First-principles data

When Zr2Ba3O7 in I4/mmm, #139 is calculated with B3LYP, the calculated least direct gap is 5.22 eV, the calculated band gap with spin-orbit coupling is 5.03 eV, the density is 5.95 g/cm³ and the energy above competing phases is -1 meV/atom. When MnBaTeO6 in P312, #149 is calculated with DFT-HSE06, the calculated least direct gap is 3.85 eV. We ran DFT-HSE06 on Nb2O5 in Pmmn and found that its calculated least direct gap is 4.50 eV. Experimentally, Nb2O5 (orthorhombic, Pbam) has a band gap of 3.5 eV. We ran DFT-HSE06 on tin(II) chloride fluoride in Pnma, #62 and found that its calculated least direct gap is 4.22 eV. We ran DFT-HSE06 on BiYO3 in R3c, #161 and found that its calculated least direct gap is 4.52 eV and its calculated band gap with spin-orbit coupling is 3.85 eV. Measurements on BiYO3 (defective fluorite-type cubic, Fm-3m) find a smallest direct gap of 3.6 eV (film, spectroscopic ellipsometry and optical transmission). When BaGa2GeSe6 in P1 is calculated with DFT-HSE06, the calculated least direct gap is 2.88 eV, the calculated band gap with spin-orbit coupling is 2.79 eV, the density is 4.95 g/cm³ and the energy above competing phases is 20 meV/atom. As measured, BaGa2GeSe6 (R3) has a band gap of 2.81 eV. As measured, BaGa2GeSe6 (alloy, R3) has a band gap of 2.22 eV. As measured, BaGa2GeSe6 (trigonal, R3) has a density of 5.201 g/cm³ (X-ray density). We ran r²SCAN0 on Ba3Y4O9 in R32 and found that its calculated least direct gap is 5.82 eV, its density is 5.61 g/cm³ and its energy above competing phases is 27 meV/atom. Experimentally, Ba3Y4O9 (R3) has a band gap of 5.59 eV (powder, diffuse reflectance). When BeCdTe2 in I-42d, #122 is calculated with DFT-HSE06, the calculated least direct gap is 2.67 eV. We ran DFT-HSE06 on berlinite aluminium phosphate and found that its calculated least direct gap is 7.74 eV, its density is 2.52 g/cm³ and its energy above competing phases is 8 meV/atom. Experimentally, AlPO4 (P3121) has a density of 2.58 g/cm³ (berlinite). When orthorhombic lead bismuth niobate is calculated with DFT-HSE06, the calculated least direct gap is 4.08 eV, the density is 7.97 g/cm³ and the energy above competing phases is 5 meV/atom. When Y4SrGeTe5 in C2/m, #12 is calculated with DFT-HSE06, the calculated least direct gap is 0.78 eV and the density is 5.29 g/cm³. When ordered Mg0.25Zn0.75Te in I-42m, #121 is calculated with DFT-HSE06, the calculated least direct gap is 2.35 eV, the calculated band gap with spin-orbit coupling is 2.05 eV, the density is 5.03 g/cm³ and the energy above competing phases is 11 meV/atom. As measured, Mg0.25Zn0.75Te (alloy, F-43m) has a band gap of 2.4 eV (UV-vis-NIR transmittance).